Computed values

Task: estimate the r2SCAN meta-GGA result for monoclinic strontium bismuth fluoride SrBiF₇ (C2/c).
Answer: computed least direct gap 3.03 eV

Q: What does HSE06 hybrid DFT give for tetragonal calcium cobalt hydride Ca₂CoH₅ (I4mm)?
A: The computed least direct gap is 1.47 eV.

In experiments on BaAl2S4 (cubic, Pa-3), the band gap is 4.1 eV.
Q: What does HSE06 hybrid DFT give for tetragonal barium thioaluminate (BaAl₂S₄) (I-4)?
A: The computed least direct gap is 5.03 eV, the density is 2.86 g/cm³ and the energy above competing phases is 66 meV/atom.

Task: estimate the r2SCAN meta-GGA result for monoclinic GeIr₂Se₄ (C2/m).
Answer: computed least direct gap 0.34 eV

Experiment gives MnSe (F-43m) a band gap of 3.4 eV (film).
Q: What does HSE06 hybrid DFT give for alpha-MnSe (Fm-3m)?
A: The computed least direct gap is 3.06 eV.

Experiment gives Cs2ZrO3 (Cmcm) a density of 5.2 g/cm³ (orthorhombic, theoretical (X-ray) density).
Q: What does HSEsol give for orthorhombic cesium zirconate (Cs₂ZrO₃) (Cmcm)?
A: The computed least direct gap is 5.39 eV, the density is 5.36 g/cm³ and the energy above competing phases is -71 meV/atom.

Task: estimate the r2SCAN meta-GGA result for monoclinic cobalt metavanadate.
Answer: computed least direct gap 1.23 eV

Task: estimate the HSE06 hybrid DFT result for hexagonal sodium diselenide (Na₂Se₂) (P6₃/mmc).
Answer: computed least direct gap 1.42 eV

Q: What does HSE06 hybrid DFT give for tetragonal K-Li-La-Bi compound K₂LiLaBi₂ (P-4m2)?
A: The computed least direct gap is 1.47 eV.

Task: estimate the HSE06 hybrid DFT result for monoclinic rubidium lithium cadmium sulfide RbLiCd₃S₄ (Cm).
Answer: computed least direct gap 2.63 eV

Q: What does DFT (PBE) give for KSnP (P63mc)?
A: The computed least direct gap is 0.79 eV.

Task: estimate the HSE06 hybrid DFT result for monoclinic Be₂CN₃Rb (C2/c).
Answer: computed least direct gap 2.43 eV

Task: estimate the r2SCAN+U result for monoclinic titanium tantalum oxide TiTaO₄ (C2/m).
Answer: computed least direct gap 0.80 eV

Q: What does HSE06 hybrid DFT give for triclinic ClINbSe₂ (P-1)?
A: The computed least direct gap is 1.95 eV.

Task: estimate the HSE06 hybrid DFT result for RbAuO (I4/mmm).
Answer: computed least direct gap 2.80 eV

Task: estimate the HSE06 hybrid DFT result for orthorhombic thorium ruthenium phosphide ThRu₂P₂ (Pnma).
Answer: computed least direct gap 0.67 eV